Calculations on Zr2IBr3 (space group R3) with r2SCAN+rVV10 (remark: the magnetic order is undecided) yield a net magnetization of 0.11 Bohr magnetons per atom.

Calculations on Al₂Pd₃Ca (space group P6/mmm, No. 191) with DFT (r2SCAN) yield a density of 6.45 g/cm3, an atomisation energy per atom of 4.47 eV per atom and a N(EF) of 0.23 per eV per atom.

Calculations on Cs2AuVS4 (space group Fddd) with r2SCAN+rVV10 yield a first-step O₂ uptake by mass of 1.6 %.

When BaCaC2O6 (alstonite) is measured, the density is 3.71 g/cm³. Calculations on BaCaC₂O₆ (space group P6̄c2, No. 188) with DFT (r2SCAN) yield a density of 3.44 g/cm3 and an atomisation energy per atom of 6.06 eV per atom.

Calculations on Zn₂CuPt₂Pd (space group P4/mmm, No. 123) with DFT (r2SCAN) yield a modulus of rigidity (G) of 39 GPa and an elastic modulus of 109 GPa.

Calculations on Sn₂Rh₂La (space group P4/nmm, No. 129) with DFT-PBE yield an E_f of -0.73 eV per atom.

With DFT (r2SCAN), we obtain for PbSe₂O₆ (space group P2₁/c, No. 14) a computed energy gap of 1.88 eV.

Experimentally, AlCuS2 (I-42d) has a volume of 18.57 Å³/atom (diffraction). Calculations on chalcopyrite AlCuS₂ with hybrid DFT (HSE06) yield an atomic volume of 18.7 A^3/atom.

Calculations on Fe₄K₃Cl₁₂ (space group P1, No. 1) with r2SCAN+U+rVV10 yield an E_f of -1.49 eV per atom.

Calculations on LiBe4AlN4 (space group P2/c) with DFT (r2SCAN) yield a density of 3.02 g/cm3, an energy relative to competing phases of 41 meV per atom and an atomisation energy per atom of 5.15 eV per atom.

With DFT-PBE, we obtain for Sc₆LaS₈ (space group R3̄, No. 148) an E_f of -1.73 eV per atom.

With DFT (r2SCAN), we obtain for CuNiO2 (space group Cmcm) a max. atomic moment of 1.55 μB and a Js of 0.00 T.

Calculations on TiUO₅ (space group Pma2, No. 28) with r2SCAN+rVV10 yield an atomic volume of 13.2 A^3/atom.

Calculations on double perovskite ReCrSr₂O₆ (space group I4/m, No. 87) with DFT (r2SCAN) yield an E_f of -2.61 eV per atom.

With DFT (r2SCAN), we obtain for ThIrAs (space group P213) an atomic volume of 23.2 A^3/atom.

Calculations on AgSrGe₃ (space group I4mm, No. 107) with DFT (r2SCAN) yield an atomic volume of 22.0 A^3/atom.

With r2SCAN+U, we obtain for CrAlSbO₆ (space group P4₂nm, No. 102) a density of 5.50 g/cm3 and an energy relative to competing phases of 21 meV per atom.

Calculations on NbMnI₅ (space group Ama2, No. 40) with r2SCAN+U yield a density of 4.10 g/cm3 and an energy relative to competing phases of 38 meV per atom.

Calculations on FeF₃ (space group R3̄, No. 148) with hybrid DFT (HSE06) yield a computed energy gap of 5.24 eV.

With DFT-PBE, we obtain for Cu₇Y₃S₈ (space group P3m1, No. 156) an atomic volume of 18.3 A^3/atom.

Calculations on Na2PdH6 (space group Fm-3m) (start: HSE06) with G0W0@HSE06 yield a smallest direct quasiparticle gap from G0W0 on top of HSE06 of 6.30 eV and a G0W0 offset of the lowest direct gap above the band gap (HSE06 starting point) of 0.85 eV.

Calculations on CaSnB₂O₆ (space group R3̄c, No. 167) with DD-r2SCANH with spin-orbit coupling yield a computed energy gap of 7.74 eV.

Calculations on Mn3FeBeB3 (space group Pm) with DFT (r2SCAN) yield an E_f of -0.33 eV per atom.

With DFT (r2SCAN), we obtain for Ca2Pt3Ga (space group R-3m) a net magnetization of 0.00 Bohr magnetons per atom.